Calculated properties

When Pt3Ni3Ge2Si (space group #189) is calculated with HSE06 hybrid DFT (remark: doubtful: it includes the strain energy of another functional's geometry), the enthalpy of formation is -0.58 eV per atom.
When Mo4Si2CN (space group P-3m1) is calculated with DFT-LDA (remark: doubtful: it includes the strain energy of another functional's geometry), the enthalpy of formation is -0.33 eV per atom.
We ran DFT (PBEsol) on YZrTaO6 (space group #102) and found that its static dielectric constant ε_0 is 35.0.
When Cu2PS4 (space group #121) ((001) biaxial strain, ε = +1.2%) is calculated with SevenNet-l3i5 (machine-learned potential) (remark: without LO-TO splitting), the maximum zone-center phonon frequency (no LO-TO splitting) is 469 cm⁻¹.
When CaVNiAs2 (space group #119) is calculated with r2SCAN meta-GGA, the density of states within about 0.2 eV of the Fermi energy is 0.424 states/eV per atom, the spin polarization near the Fermi level is 34.90 %, the G_VRH is 24.26 GPa, the Young's modulus (Voigt–Reuss–Hill average) is 65.31 GPa, the elastic stiffness coefficient c11 is 144.9 GPa and the elastic stiffness coefficient c12 is 48.96 GPa.
When NbCu2 (space group #71) is calculated with PET-MAD-S 1.6 (machine-learned potential) (remark: doubtful: it relaxed to a cell whose proportions differ from the given one's by over 8%), the lowest ω_opt(Γ) (< 0 if imaginary) is 164.1 cm⁻¹.
When cubic perovskite barium zirconate is calculated with r2SCAN+D3(BJ)-ATM (remark: without LO-TO splitting), the maximum zone-center phonon frequency (no LO-TO splitting) is 503 cm⁻¹. Experimentally, it has a highest zone-centre phonon of 516 cm⁻¹ (cubic perovskite, single crystal, infrared reflectivity with Kramers-Kronig analysis).
We ran HSE06 hybrid DFT on Cu2MnSiSe4 (space group #121) ((001) biaxial strain, ε = +1.6%) and found that its atomic volume is 22.4 Å³/atom.
When Zr4InC2S (space group P-6m2) is calculated with DFT (PBEsol), the enthalpy of formation is -1.15 eV per atom.
We ran DFT-LDA on VGaF6 (space group R-3) (+1.5% biaxial strain in the (0001) plane) (remark: doubtful: it relaxed to a cell whose proportions differ from the given one's by over 8%) and found that its magnetic moment is 0.25 Bohr magnetons per atom.
We ran r2SCAN meta-GGA on InGa3Al2Sb6 (space group #25) and found that its mass per unit volume is 5.104 g/cm3, its average nearest-neighbor distance is 2.677 Å, its unit cell dimension a is 4.398 Å, its unit cell dimension b is 13.20 Å, its lattice parameter c is 6.211 Å and its mean bond length between the Sb site and its 4 nearest neighbours is 2.694 Å.
We ran r2SCAN meta-GGA on ZrHfN2 (space group #166) (in the unit cell of YHfN2) (remark: doubtful: two programs disagree under PBEsol) and found that its unscreened plasma frequency along c is 5.936 eV.